NbNiAs2 [#62]; DFT (r2SCAN); spectral bandwidth of optical hyperbolicity 0.00 eV; C* 3; lightness L* 74.2; a* 1; b* (yellowness/blueness) 3; minimum principal-axis plasma energy ħω_p,min 2.34 eV
NdB6 [#221]; DFT (r2SCAN) (remark: 4f moments left out); net magnetic moment μ 0.00 μB/atom
RuAs4 [#20]; DFT (r2SCAN); volume per atom 18.9 A^3/atom
Zn3InAlO6 [R3m]; DFT (r2SCAN); κ_lat along the a axis at 300 K from the phonon Boltzmann equation in r2SCAN 30.56 W/(m K); BTE-calculated b-direction phonon thermal conductivity κph at 300 K in r2SCAN 30.56 W/(m K); κL along c at 300 K (r2SCAN-BTE) 15.00 W/(m K); MFP below which phonons contribute 50% of κ_lat at 300 K (r²SCAN, BTE) 128.8 nm; mean κ_lat at 300 K with no phonon–isotope scattering (r2SCAN phonon BTE) 26.57 W/(m K); four-phonon scattering fraction for heat-carrying modes at 300 K from the Boltzmann transport equation with r2SCAN 7.3 %
PdSe2 [C2/c], (31-1) surface; DFT (r2SCAN); E_surf 0.61 J/m2
ScZr3N4 [#166]; DFT (r2SCAN); shear elastic modulus 162 GPa; E-modulus 400 GPa
Nb8Fe [#69], (133) surface plane; r²SCAN+rVV10; E_surf 2.52 J/m2
Tb2RhIr [#225], (331) surface plane; DFT (r2SCAN); E_surf 1.52 J/m2
LuSnSbO6 [#149]; DFT (r2SCAN); κ_lat along the a axis at 300 K from the phonon Boltzmann equation in r2SCAN 15.34 W/(m K); BTE-calculated b-direction phonon thermal conductivity κph at 300 K in r2SCAN 15.34 W/(m K); κL along c at 300 K (r2SCAN-BTE) 12.85 W/(m K); MFP below which phonons contribute 50% of κ_lat at 300 K (r²SCAN, BTE) 77.2 nm; mean κ_lat at 300 K with no phonon–isotope scattering (r2SCAN phonon BTE) 14.64 W/(m K); four-phonon scattering fraction for heat-carrying modes at 300 K from the Boltzmann transport equation with r2SCAN 3.3 %
Mg6Cd3In [#11]; DFT (r2SCAN); bulk modulus 47 GPa
AgAsS2 [#62]; HSE06+D3; formation energy per atom -0.11 eV per atom
BiAsTeSe2 [#160]; optB88-vdW; net magnetic moment μ 0.00 μB/atom
InSiSe3 [#162]; hybrid DFT (HSE06); calculated Eg^dir 2.10 eV
Ca2Cu7Al3 [#10]; DFT (r2SCAN); calculated VBM–CBM gap 0.00 eV
Cd4GeSe6 [Cc]; derived from AMSET without the carriers' screening of phonons (r²SCAN's bands fitted to HSE06's, with spin-orbit coupling), and from the phonons' Boltzmann equation (r²SCAN+rVV10); peak p-type ZT at 600 K with the lattice thermal conductivity scaled from 300 K 0.444
tetragonal BiOCl [P4/nmm]; G0W0 with spin-orbit coupling; calculated VBM–CBM gap 3.67 eV [measured: band gap = 3.46 eV (experimental value quoted from Springer Materials)]